Calculated properties

formula; space group; system; functional; result; expt.
InSbS3; Cmc21; on the lattice of InSbSe3; HSE06+D3(BJ); calculated smallest direct gap 1.678 eV; -
BaZnOTe; P63mc; -; SCAN+rVV10; calculated smallest direct gap 2.370 eV; -
Ga7P5As2; R3m; -; HSE06 hybrid DFT; calculated smallest direct gap 1.893 eV; -
zircon-type scandium vanadate; I41/amd; -; HSE06 hybrid DFT; calculated smallest direct gap 4.232 eV; optical gap = 3.49 eV (77 K, lowest band of the luminescence excitation spectrum)
mercurous iodide (HgI); I4/mmm; -; M06-SX; calculated smallest direct gap 3.026 eV; -
GaBNP; P3m1; (0001) biaxial strain, ε = -1.2%; PBE0@PBE; calculated smallest direct gap 2.062 eV; -
Ga5As2Sb3; I-4m2; -; HISS+SOC; calculated smallest direct gap 0.879 eV; -
rhombohedral bismuth selenide; -; uniaxial ε_[11-20] = +2.4%, ε_⊥ = 0; HSE06+D3(BJ); "calculated smallest direct gap 0.575 eV; energy relative to the unstrained cell 4.604 meV/atom; uniaxial stress, positive in tension 2.201 GPa"; unstrained Bi2Se3 (tetradymite, R-3m): band gap = 0.27 eV (298 K)
LiK2BiI6; R3; -; PBEsol+D3(BJ); calculated smallest direct gap 2.599 eV; -
Mg4SnGeO8; P3m1; -; r²SCAN50; calculated smallest direct gap 7.833 eV; -
yttrium oxyselenide (Y2O2Se); P-3m1; -2% uniaxial strain parallel to [11-20]; ωB97X; calculated smallest direct gap 7.786 eV; -
magnesium germanium arsenide (MgGeAs2); Pna21; -; DD-RSH-CAM; calculated smallest direct gap 1.669 eV; -
LuP2O4Cl; P4/mmm; -; HSE06 hybrid DFT; calculated smallest direct gap 1.701 eV; -
ZrTi2HfO8; Cmmm; -; DFT (PBEsol); calculated smallest direct gap 2.236 eV; -
CaPbC4N4S4; C2; -; HSE06 hybrid DFT; calculated smallest direct gap 3.918 eV; -
Sn2SiGe5; Cm; -; HSE06 hybrid DFT; calculated smallest direct gap 0.414 eV; -
8H-zinc sulfide; P63mc; (11-20) biaxial strain, ε = -0.8%; HSE06 hybrid DFT; calculated smallest direct gap 3.438 eV; unstrained ZnS (8H, P63mc): band gap = 3.83 eV
CsGaH2; Cmcm; -; HSE06 hybrid DFT; calculated smallest direct gap 1.682 eV; -
Sn2PdTeS4Se; P1; -; HSE06+D3(BJ); calculated smallest direct gap 1.478 eV; -
GaAl2B2N5; Imm2; -; DFT (PBEsol); calculated smallest direct gap 2.869 eV; -
HgHfCl6; R-3; +1.5% uniaxial strain along [0001]; HISS; calculated smallest direct gap 3.958 eV; -
InGaS3; Cmc21; (010) biaxial strain, ε = +0.75%; HSE12+SOC; calculated smallest direct gap 3.106 eV; unstrained InGaS3 (P61): band gap = 2.73 eV (imaging spectroscopic ellipsometry)
Ba2SrW2O9; R-3m; +2.25% [1-100]/[0001] shear strain; HSE06 hybrid DFT; calculated smallest direct gap 4.139 eV; -
ZnCdN12; P1; -; HSE06 hybrid DFT; calculated smallest direct gap 4.290 eV; -